{"compound": "AsBiCaO6Zn (101)", "space_group": "No. 62", "method": "r²SCAN", "surface energy [J/m2]": 0.78}
{"compound": "CaSb2TeY2", "space_group": "No. 71", "method": "r²SCAN", "computed band gap [eV]": 0.00}
{"compound": "Ru7Ta", "space_group": "No. 187", "method": "r²SCAN", "shear modulus [GPa]": 162, "Young's modulus [GPa]": 415}
{"compound": "Ac4Cu2Te3 (112)", "space_group": "No. 12", "method": "r²SCAN", "work function [eV]": 2.85}
{"compound": "AsOYZn", "space_group": "No. 166", "system": "start: r²SCAN", "method": "GW (G0W0 from r²SCAN)", "computed band gap [eV]": 1.68, "observed": "AsOYZn (P4/nmm): band gap = 1.9 eV (optical)"}
{"compound": "O6Sn2Ti", "space_group": "No. 35", "system": "Va_O center", "method": "the study of a defect (r²SCAN, against HSE06's band edges)", "mid-gap formation energy of an O vacancy at the oxygen-poor limit [eV]": -0.68}
{"compound": "Ta9Zn2", "space_group": "No. 2", "method": "r²SCAN", "shear modulus [GPa]": 53, "Young's modulus [GPa]": 145}
{"compound": "Mn4Si5W2 (011)", "space_group": "No. 72", "method": "r²SCAN", "adsorption energy of whole NH3 in r2SCAN [eV]": -1.46}
{"compound": "orthorhombic Y2TiO5", "space_group": "Pnma", "system": "Ca on Y's site", "method": "r²SCAN, against HSE06's band edges", "defect's donor level, below the conduction-band bottom [eV]": 4.37, "defect's deepest level, from the nearer band edge [eV]": 1.09, "defect's acceptor level, above the valence-band top [eV]": 1.09}
{"compound": "Ba3HgTe3", "space_group": "No. 129", "method": "r²SCAN+rVV10", "density [g/cm³]": 5.85, "energy above competing phases [meV/atom]": 51, "cohesive energy [eV/atom]": 3.89}
{"compound": "C9Cs4O6Zr12", "space_group": "No. 147", "system": "compare: mixture", "method": "GGA-PBEsol", "volume in PBEsol [Å³ per atom]": 25.39, "formation energy in PBEsol [eV per atom]": -1.536}
{"compound": "MoN18Ta35", "space_group": "No. 8", "method": "r²SCAN", "shear modulus [GPa]": 157, "Young's modulus [GPa]": 401}
{"compound": "BaK2Te2", "space_group": "No. 19", "method": "rev-vdW-DF2", "magnetic moment [μB/atom]": 0.00}
{"compound": "AlCs3O3 (11-1)", "space_group": "No. 12", "method": "r²SCAN", "surface energy [J/m2]": 0.21}
{"compound": "HfNi2Zr2", "space_group": "No. 127", "system": "N_i center", "method": "r²SCAN", "binding energy of one added N atom [eV]": 3.69, "volume that one added N atom takes up [Å³]": 1.3, "change of the cell's net moment with one N atom added [μB]": 0.00}
{"compound": "pyrochlore Hf2O7Y2", "method": "r²SCAN", "volume [Å³/atom]": 13.0}
{"compound": "PtSbTl (310)", "space_group": "No. 216", "method": "r²SCAN+rVV10", "surface energy [J/m2]": 0.59}
{"compound": "InLaN2", "space_group": "No. 61", "method": "HSE", "magnetic moment [μB/atom]": 0.00}
{"compound": "C2PbSi", "space_group": "No. 122", "method": "r²SCAN", "magnetic moment [μB/atom]": 0.00}
{"compound": "HfLi2MgO4", "space_group": "No. 115", "method": "r²SCAN", "shear modulus [GPa]": 92, "Young's modulus [GPa]": 221}
{"compound": "Nb2O7Sr3", "space_group": "No. 139", "method": "r²SCAN+rVV10", "density [g/cm³]": 5.59, "energy above competing phases [meV/atom]": 8, "cohesive energy [eV/atom]": 6.41, "states at Fermi level [per eV per atom]": 0.21}
{"compound": "AsN4Pa3", "space_group": "No. 63", "method": "r²SCAN", "volume [Å³/atom]": 16.8}
{"compound": "CaO6Pb2W", "space_group": "No. 14", "method": "r²SCAN+rVV10", "volume [Å³/atom]": 14.0}
{"compound": "AlGa4N5", "space_group": "No. 115", "method": "HSE", "computed band gap [eV]": 3.33, "observed": "Al0.2Ga0.8N (alloy, wurtzite, P63mc): band gap = 3.88 eV (film, 295 K, optical transmission)"}